Computed values

DFT-r2SCAN gives ZnTe (space group P42/mnm, tetragonal) a volume of 30.1 Å³/atom. As measured, ZnTe (F-43m) has a volume of 28.22 Å³/atom (diffraction). AM05 gives a (101) slab of BaMg2Bi2 (space group I4/mmm, tetragonal) (13.2 Å film) an electron affinity of 3.37 eV. PBEsol+DMFT gives HfFeIr2Co2Ga2 (space group P-4m2) a largest lasting moment of a d shell in the paramagnet of 2.512 μB and a largest instantaneous moment of a d shell of 2.738 μB. PET-OMat-S (machine-learned potential) gives TlInSe (space group C2/m, monoclinic) a shear modulus (Hill average) of 11.01 GPa, a Young's modulus (Hill average) of 28.16 GPa, a Poisson's ratio (Hill average) of 0.279, a longitudinal speed of sound in a polycrystal of 2.272 km/s, a transverse speed of sound in a polycrystal of 1.258 km/s and an elastic Debye temperature of 131.9 K. MACE-MPA-0 (machine-learned potential) predicts that the point defect Sn_Bi in Ti2Bi (space group I4/mmm, tetragonal) (1 in 10) has a substitution energy of -0.48 eV. r²SCAN+SOC gives SrIrCuZn (space group R3m) an energy of formation of -0.24 eV/atom. PET-MAD-S 1.6 (machine-learned potential) predicts that a (010) slab of Sr2N2F (space group C2/c, monoclinic) (4.2 Å film) has a surface energy of 0.76 J/m2. PBEsol+D3 predicts that the neutral point defect Zn_Ca in CaZnSi (space group P63/mmc, hexagonal) (24-atom cell) has a density of states within about 0.4 eV of the Fermi level of 0.250 states/eV per atom. DFT-HSE06 predicts that a (110) slab of RhPt5Pd4 (space group P4/mmm, tetragonal) (3.9 Å film) (remark: doubtful: it includes the strain energy of another functional's geometry) has a surface energy of 1.93 J/m2. DFT-PBEsol gives Zr2CoGe2 (space group C2/m, monoclinic) a density of states within about 0.2 eV of the Fermi level of 0.612 states/eV per atom. DFT-HSE06 predicts that a (100) slab of KCuO2 (space group Cmcm, orthorhombic) (11.2 Å film) has a surface energy of 0.25 J/m2. PET-MAD-S 1.6 (machine-learned potential) predicts that Ge substituting for In (6-fold site) in Ni2AgIn (space group P-3m1) (1 in 9) has a substitution energy of -0.23 eV.